DFT results

formula  space group  system  method  remark  result  measured
PbCd3S4  Pm, monoclinic  -  DFT (r2SCAN)  -  volume 27.2 Å³ per atom  -
CoAl2  Fm-3m, cubic  -  HSE12s  -  volume 14.4 Å³ per atom  -
Sc2RuAu  Fm-3m, cubic  with the lattice vectors of Sc2RuPd  hybrid DFT (HSE06)  -  density of states within about 0.2 eV of the Fermi level 0.455 states/eV per atom; mean Fermi velocity 7.276 10⁵ m/s  -
ordered Sn0.5Si2.5N4  Pm, monoclinic  [010], [001] shear strain component = +6.75%  DD-RSH-CAM  doubtful: differences from other cells or methods may come from unequal k-meshes, smearings or other settings  onset of strong absorption (10 per μm) 6.419 eV  -
In3Te4  R-3m  +1.5% uniaxial strain along [0001]  r²SCAN+D3(BJ)  -  calculated band gap 0.00 eV  -
Kr  P63/mmc  -  HSE06+D3  -  volume 55.6 Å³ per atom  -
NiBiNO  P4/nmm, tetragonal  -  hybrid DFT (HSE06)  doubtful: it includes the strain energy of another functional's geometry  formation energy -0.09 eV per atom  -
Be2BO3H  R-3c  -1.5% biaxial strain in the (0001) plane  hybrid DFT (HSE06)  -  calculated smallest direct gap 7.832 eV; hole mass (harmonic mean over directions) 1.417 m_e; energy relative to the unstrained cell 6.129 meV/atom; mean in-plane stress, positive in tension -6.762 GPa  -
C10H6Ga2F4N4  C2/m  +3% uniaxial strain along [001]  r²SCAN+D3(BJ)  -  longest distance from F to its first shell of neighbours 1.761 Å  -
W2NbS4Te2  P3m1, trigonal  -  rev-vdW-DF2  -  volume 20.9 Å³ per atom  -
PbIn2O4  Fd-3m, cubic  -  DFT (r2SCAN)  -  volume 15.3 Å³ per atom  -
Mg2PdAl  P63/mmc, hexagonal  -  hybrid DFT (HSE06)  -  lowest optical phonon at the zone centre (negative if imaginary) 87.37 cm⁻¹  -
Pr2ZrO2  I4/mmm, tetragonal  -  MACE-MPA-0 (machine-learned potential)  -  bulk modulus 64 GPa  -
Pb5GeO8  P-1, triclinic  under biaxial strain of +2% in the (001) plane  r²SCAN+rVV10  -  energy relative to the unstrained cell 5.347 meV/atom; mean in-plane stress, positive in tension 2.792 GPa  -
BaTi2AlO6  Cm, monoclinic  [001] axis strained uniaxially by -2%  DFT (PBEsol)  -  density of states within about 0.2 eV of the Fermi level 0.301 states/eV per atom; spin polarisation near the Fermi level 73.60 %; largest spin moment on one atom 0.496 μB; energy relative to the unstrained cell 4.187 meV/atom; uniaxial stress, positive in tension -5.909 GPa  -
Mo3Si5C8  P3m1, trigonal  -  MACE-MPA-0 (machine-learned potential)  -  elastic constant C44 75.92 GPa; Poisson's ratio (Hill average) 0.268; longitudinal speed of sound in a polycrystal 7.909 km/s; transverse speed of sound in a polycrystal 4.454 km/s; elastic Debye temperature 656.6 K  -
C10Br8  P21/c  -  vdW-DF3-opt2  -  volume 20.8 Å³ per atom  C10Br8 (Pbcn): volume = 20.44 Å³/atom (100 K, diffraction)
Ni2CuGa  P4/mmm, tetragonal  with the lattice vectors of Ni2CuSn  DFT (r2SCAN)  -  elastic constant C33 120.9 GPa; elastic constant C44 65.28 GPa; largest spin moment on one atom 0.000 μB; Poisson's ratio (Hill average) 0.273; longitudinal speed of sound in a polycrystal 4.384 km/s; transverse speed of sound in a polycrystal 2.450 km/s  -
D019 Fe3Ga  P63/mmc  spins parallel  DFT (PBEsol)  -  volume 11.6 Å³ per atom  Fe3Ga (Pm-3m): volume = 12.45 Å³/atom (diffraction)
ScAgLi2  Fm-3m, cubic  -  SevenNet-l3i5 (machine-learned potential)  -  volume 17.6 Å³ per atom  -
BaNi4O7  P63/m, hexagonal  -  DFT (PBEsol)  without LO-TO splitting  highest zone-center phonon frequency 638 cm⁻¹  -
Hf4MoSe8Te2  P3m1, trigonal  -  SCAN  doubtful: it includes the strain energy of another functional's geometry  formation energy -1.09 eV per atom  -
CuNbO3  C2/m  +3% uniaxial strain along [100]  hybrid DFT (HSE06)  -  calculated smallest direct gap 2.416 eV; energy relative to the unstrained cell 2.978 meV/atom; uniaxial stress, positive in tension 2.616 GPa  unstrained CuNbO3 (C2/m): smallest direct gap = 2.09 eV (powder, diffuse reflectance)
C9H11ClN2O  P-1, triclinic  -  HSE06+D3  doubtful  mean electron effective mass 4.57 electron masses  -